[mTASK] ordered Ba₀.₂₅Sr₀.₇₅Se₀.₂₅Te₀.₇₅ (Amm2, no. 38), (010)-plane biaxial strain: +1%: hole effective mass mh* harmonically averaged over directions = 0.537 m0
[r2SCAN+D3(BJ)] W3SSe5 (Cm) (remark: doubtful): effective mass of electrons = 0.53 m0
[r2SCAN] MgSc2Rh (P4/mmm): mass density = 4.492 g/cm³, mean distance to the closest neighbouring atom = 2.888 angstrom, cell parameter a = 3.275 angstrom, cell parameter along the c axis = 7.486 angstrom, average nearest-neighbor distance at the 8-coordinate Rh site = 2.789 angstrom
[r2SCAN] VZr₈ (I4/mmm, no. 139), (001)-plane biaxial strain: -1.5%: relative change in the (001) interplanar spacing = 2.213 %
[LDA] AgCu₂La₈ (C2/m, no. 12), -2.4% (010) biaxial strain, out-of-plane dimension fixed: N(E) within ~0.4 eV of EF = 1.132 states/eV per atom
[r2SCAN+SOC] ZnCuCaGe₂ (I4̄m2, no. 119): cell volume per atom = 18.0 A^3/atom
[SevenNet-0 (machine-learned potential)] Nb8Cu (I4/mmm) (remark: without LO-TO splitting): highest Γ-point phonon frequency = 169 cm^-1
[PBEsol] Mn3Pb (Pm-3m) (remark: not the ground state): minimum optical phonon frequency ω_min at the Γ point (imaginary modes negative) = 126.7 cm^-1
[PBEsol+D3(BJ)] InAlZnS₂Te₂ (C2, no. 5): cell volume per atom = 25.9 A^3/atom
[HISS] Ir₃Mn (I4/mmm, no. 139), moments aligned ↑↑↓: magnetization M = 0.34 μB/atom
[r2SCAN] V₅Ge (Cmmm, no. 65), (100)-plane biaxial strain: +0.75%: N(E) within ~0.2 eV of EF = 0.847 states/eV per atom, strain energy Es = 1.250 meV/atom, half-trace of the in-plane stress tensor (compression negative) = 1.914 GPa
[HSE06] Pd₄Co₄Mn (I4/mmm, no. 139), lattice parameters set to MnCo₄Ni₄ values: magnetization M = 1.43 μB/atom
[HSE06] Ba3Sc2Bi4 (C2/m): calculated minimum direct energy gap = 1.024 eV
[HSE06] ScGeBiTe₄, free-standing 2D crystal: calculated band gap = 1.26 eV
[SevenNet-l3i5 (machine-learned potential)] MgMnSe2 (P-4m2): cell volume per atom = 26.6 A^3/atom
[HSE06] In3PAs2 (Imm2): calculated minimum direct energy gap = 0.688 eV [experiment: In3PAs2 (alloy, F-43m): band gap = 0.7 eV (0 K, transmission edge and photoluminescence)]
[HSE06+D3] CdI2-type HfSe₂: effective mass of electrons = 0.46 m0
[SevenNet-l3i5 (machine-learned potential)] HfV2N (Cmmm): ΔEf = -0.72 eV per atom
[r2SCAN+D3(BJ)-ATM] MgTa5O12 (C2) (remark: doubtful: it includes the strain energy of another functional's geometry): ΔEf = -2.81 eV per atom
[HSE06] WZrAg₂O₆ (R3, no. 146): calculated band gap = 3.69 eV
[PBEsol] ordered Cd₀.₅Hg₀.₅SnSe₂ (P2/m, no. 10): average nearest-neighbor distance at the 6-coordinate Cd site = 2.837 angstrom
[r2SCAN+D3(BJ)] AsS₂ (P3̄m1, no. 164): bulk modulus = 43 GPa
[PET-OMat-S (machine-learned potential)] Au₂Sr (P6/mmm, no. 191), lattice parameters set to BaAu₂ values: c44 = 11.36 GPa, Poisson's ratio (Voigt–Reuss–Hill average) = 0.338, longitudinal wave velocity of the polycrystalline aggregate = 2.394 km/s, aggregate shear-wave velocity VS = 1.185 km/s, elastic-constant Debye temperature TD = 128.4 K
[PBEsol] Al3NO7 (R3m) (remark: doubtful): hole effective mass mh* harmonically averaged over directions = 3.264 m0
[PBEsol] GaHf₄Se₈ (F4̄3m, no. 216): minimum optical phonon frequency ω_min at the Γ point (imaginary modes negative) = 59.91 cm^-1
[r2SCAN] RuCs₂I₆ (Fm3̄m, no. 225): N(E) within ~0.2 eV of EF = 0.711 states/eV per atom, spin polarization near the Fermi level = -99.64 %, largest on-site spin moment = 1.470 Bohr magnetons
[r2SCAN] MnBPb (P2₁/m, no. 11), parallel spins (remark: doubtful): cell volume per atom = 18.0 A^3/atom
[rVV10] α-Bi₂SeO₅ (Aem2, no. 39), +5.4% shear deformation between [001] and [100]: effective mass of electrons = 0.65 m0
[r2SCAN+rVV10] SnMgSi₂O₆ (R3̄, no. 148): calculated band gap = 2.77 eV
[PBEsol] RuNiSrGe₂ (I4̄m2, no. 119), (100)-plane biaxial strain: +1.6%: N(E) within ~0.2 eV of EF = 0.381 states/eV per atom, strain energy Es = 3.918 meV/atom, half-trace of the in-plane stress tensor (compression negative) = 2.231 GPa
[EAM (force field)] Mo₄Ti₃ (I4/mmm, no. 139), at 5 GPa: cell volume per atom = 15.9 A^3/atom
[PBEsol] rock-salt GaP: cell volume per atom = 16.5 A^3/atom [experiment: GaP (F-43m): volume = 20.24 Å³/atom (diffraction)]